1. RbSrBr₂Cl (#63): r²SCAN+rVV10 shear modulus 9.8 GPa, E 25.5 GPa, Poisson's ratio σ 0.30, volumetric mass density 3.56 g cm⁻³, bulk modulus 21.0 GPa, universal anisotropy index (5G_V/G_R + K_V/K_R − 6) 0.84
2. ScNi₂P₂ (#139): DFT-r2SCAN shear modulus 83.6 GPa, E 216 GPa, Poisson's ratio σ 0.29, volumetric mass density 5.77 g cm⁻³, bulk modulus 169 GPa, universal anisotropy index (5G_V/G_R + K_V/K_R − 6) 0.34
3. CaCu₂Al (#166): DFT-r2SCAN shear modulus 34.7 GPa, E 87.9 GPa, Poisson's ratio σ 0.27, volumetric mass density 4.18 g cm⁻³, bulk modulus 58.3 GPa, universal anisotropy index (5G_V/G_R + K_V/K_R − 6) 2.2
4. HfPdAg (Cmcm): DFT-r2SCAN shear modulus 58.8 GPa, E 156 GPa, Poisson's ratio σ 0.33, volumetric mass density 12.4 g cm⁻³, bulk modulus 154 GPa, universal anisotropy index (5G_V/G_R + K_V/K_R − 6) 1.5
5. Y₂Co₂In (#65): DFT-r2SCAN shear modulus 41.0 GPa, E 104 GPa, Poisson's ratio σ 0.27, volumetric mass density 6.48 g cm⁻³, bulk modulus 75.4 GPa, universal anisotropy index (5G_V/G_R + K_V/K_R − 6) 0.29
6. FeTiSbO6 (P42nm): r²SCAN+U shear modulus 108 GPa, E 278 GPa, Poisson's ratio σ 0.28, volumetric mass density 5.44 g cm⁻³, bulk modulus 212 GPa, universal anisotropy index (5G_V/G_R + K_V/K_R − 6) 1.3
7. ZrIr6Al5 (Cmmm): DFT-r2SCAN shear modulus 109 GPa, E 284 GPa, Poisson's ratio σ 0.30, volumetric mass density 13.4 g cm⁻³, bulk modulus 238 GPa, universal anisotropy index (5G_V/G_R + K_V/K_R − 6) 0.51
8. Ti₃GaAl₂ (#65): DFT-r2SCAN shear modulus 79.3 GPa, E 196 GPa, Poisson's ratio σ 0.24, volumetric mass density 4.67 g cm⁻³, bulk modulus 123 GPa, universal anisotropy index (5G_V/G_R + K_V/K_R − 6) 0.75
9. Ti₃SiC (#62): DFT-r2SCAN shear modulus 119 GPa, E 289 GPa, Poisson's ratio σ 0.21, volumetric mass density 4.54 g cm⁻³, bulk modulus 169 GPa, universal anisotropy index (5G_V/G_R + K_V/K_R − 6) 0.40
10. TiV₄Ru₅ (#123): DFT-r2SCAN shear modulus 102 GPa, E 269 GPa, Poisson's ratio σ 0.32, volumetric mass density 9.22 g cm⁻³, bulk modulus 243 GPa, universal anisotropy index (5G_V/G_R + K_V/K_R − 6) 0.01
11. MoAl (#129): DFT-r2SCAN shear modulus 111 GPa, E 276 GPa, Poisson's ratio σ 0.24, volumetric mass density 6.70 g cm⁻³, bulk modulus 178 GPa, universal anisotropy index (5G_V/G_R + K_V/K_R − 6) 0.29
12. Ti3O (Cmmm): DFT-r2SCAN shear modulus 102 GPa, E 251 GPa, Poisson's ratio σ 0.23, volumetric mass density 4.96 g cm⁻³, bulk modulus 155 GPa, universal anisotropy index (5G_V/G_R + K_V/K_R − 6) 0.28
13. LaAu₂In₂ (#139): DFT-r2SCAN shear modulus 24.6 GPa, E 67.5 GPa, Poisson's ratio σ 0.37, volumetric mass density 10.5 g cm⁻³, bulk modulus 87.4 GPa, universal anisotropy index (5G_V/G_R + K_V/K_R − 6) 0.31
14. BiSc₂WO₈ (#65): DFT-r2SCAN shear modulus 81.9 GPa, E 213 GPa, Poisson's ratio σ 0.30, volumetric mass density 6.75 g cm⁻³, bulk modulus 173 GPa, universal anisotropy index (5G_V/G_R + K_V/K_R − 6) 1.5
15. Li4Al3Si3O12Cl (P-43n): DFT-r2SCAN shear modulus 36.5 GPa, E 90.6 GPa, Poisson's ratio σ 0.24, volumetric mass density 2.33 g cm⁻³, bulk modulus 58.5 GPa, universal anisotropy index (5G_V/G_R + K_V/K_R − 6) 0.42
16. La2ScIr4Ga3 (P-4m2): DFT-r2SCAN shear modulus 33.0 GPa, E 91.3 GPa, Poisson's ratio σ 0.38, volumetric mass density 11.1 g cm⁻³, bulk modulus 132 GPa, universal anisotropy index (5G_V/G_R + K_V/K_R − 6) 0.72
17. Pd₂AuTe₆ (#162): r²SCAN+rVV10 shear modulus 27.0 GPa, E 71.2 GPa, Poisson's ratio σ 0.32, volumetric mass density 8.72 g cm⁻³, bulk modulus 64.2 GPa, universal anisotropy index (5G_V/G_R + K_V/K_R − 6) 2.1
18. C12H6N2O4Pb (Pmn21): r²SCAN+rVV10 shear modulus 11.6 GPa, E 31.2 GPa, Poisson's ratio σ 0.35, volumetric mass density 2.91 g cm⁻³, bulk modulus 21.3 GPa, universal anisotropy index (5G_V/G_R + K_V/K_R − 6) 8.7
19. chalcopyrite lithium indium telluride (#122): r²SCAN+rVV10 shear modulus 11.6 GPa, E 30.5 GPa, Poisson's ratio σ 0.32, volumetric mass density 4.79 g cm⁻³, bulk modulus 27.6 GPa, universal anisotropy index (5G_V/G_R + K_V/K_R − 6) 0.96; vs experiment: density = 4.87 g/cm³ (tetragonal)
20. SrAgBiSe₃ (#11): r²SCAN+rVV10 shear modulus 22.6 GPa, E 58.2 GPa, Poisson's ratio σ 0.29, volumetric mass density 6.58 g cm⁻³, bulk modulus 44.2 GPa, universal anisotropy index (5G_V/G_R + K_V/K_R − 6) 0.83
21. ZrAu₆Zn (#12): DFT-r2SCAN shear modulus 27.9 GPa, E 78.7 GPa, Poisson's ratio σ 0.41, volumetric mass density 15.9 g cm⁻³, bulk modulus 148 GPa, universal anisotropy index (5G_V/G_R + K_V/K_R − 6) 1.7
22. TiNiRuZn (Pmmm): DFT-r2SCAN shear modulus 85.1 GPa, E 223 GPa, Poisson's ratio σ 0.31, volumetric mass density 8.72 g cm⁻³, bulk modulus 198 GPa, universal anisotropy index (5G_V/G_R + K_V/K_R − 6) 0.77
23. Hf4RhPd3 (Pm): DFT-r2SCAN shear modulus 35.9 GPa, E 100 GPa, Poisson's ratio σ 0.39, volumetric mass density 12.9 g cm⁻³, bulk modulus 149 GPa, universal anisotropy index (5G_V/G_R + K_V/K_R − 6) 1.8
24. Rh₂Pt (#62): DFT-r2SCAN shear modulus 135 GPa, E 350 GPa, Poisson's ratio σ 0.29, volumetric mass density 15.6 g cm⁻³, bulk modulus 281 GPa, universal anisotropy index (5G_V/G_R + K_V/K_R − 6) 0.22; vs experiment: Rh0.66Pt0.33 (fcc solid solution, Fm-3m): bulk modulus = 259 GPa (300 K, synchrotron XRD in diamond anvil cell)